Computed values

## orthorhombic Ru2WO6 in No. 31
r2SCAN+U results
V/N: 11.0 A^3/atom

## Ba2(AsO4)F in Pnnm
r2SCAN results
V/N: 17.4 A^3/atom

## rhombohedral Ti5Si in No. 155
r2SCAN results
V/N: 16.2 A^3/atom

## MgSi5 in P21/m
r2SCAN results
V/N: 19.9 A^3/atom

## orthorhombic BaGeSi in No. 62
r2SCAN results
V/N: 30.2 A^3/atom

## chalcopyrite AgGaS2 in I-42d
r2SCAN results
V/N: 21.5 A^3/atom
measured: volume = 21.15 Å³/atom (diffraction)

## NiCrF7 in I4/m
r2SCAN+U+rVV10 results
V/N: 11.6 A^3/atom

## Sr3LaScN4 in P-1
r2SCAN+rVV10 results
V/N: 19.2 A^3/atom

## orthorhombic GeTa2O7 in No. 62
r2SCAN+rVV10 results
V/N: 12.2 A^3/atom

## monoclinic Cu2MnHfS4 in No. 14
r2SCAN+rVV10 results
V/N: 17.6 A^3/atom

## Li7Nb2O9 in P-1
r2SCAN results
V/N: 9.2 A^3/atom

## monoclinic LiGdHfO4 in No. 12
r2SCAN results
V/N: 12.9 A^3/atom

## monoclinic Sc2S3 (scandium(III) sulfide) in No. 15
r2SCAN+rVV10 results
V/N: 21.0 A^3/atom

## CeMgCu4 in F-43m
r2SCAN results
V/N: 15.8 A^3/atom

## D03 Ta3W in No. 225
r2SCAN results
V/N: 17.4 A^3/atom

## SrZrO3 in P63/mmc
r2SCAN results
V/N: 15.7 A^3/atom
measured: SrZrO3 (Pnma): volume = 13.79 Å³/atom (diffraction)

## tetragonal NiCuAu2 in No. 123
r2SCAN results
V/N: 14.2 A^3/atom

## monoclinic PbTa4O11 in No. 13
r2SCANh results
V/N: 12.6 A^3/atom
measured: PbTa4O11 (R3): volume = 12.94 Å³/atom (diffraction)

## Zn2SiO4-III in Pnma
PBEsol results
V/N: 12.4 A^3/atom
measured: Zn2SiO4 (R-3): volume = 12.52 Å³/atom (diffraction)

## monoclinic CuAl3O6 in No. 7
r2SCAN results
V/N: 8.7 A^3/atom

## monoclinic TeS7 in No. 14
r2SCAN+rVV10 results
V/N: 26.9 A^3/atom

## CrRuSbO7 in P21
r2SCAN+U+rVV10 results
V/N: 10.8 A^3/atom

## cubic In4SbAs3 in No. 215
r2SCAN+rVV10 results
V/N: 29.7 A^3/atom

## monoclinic RbCrV2O7 in No. 13
r2SCAN+U results
V/N: 12.5 A^3/atom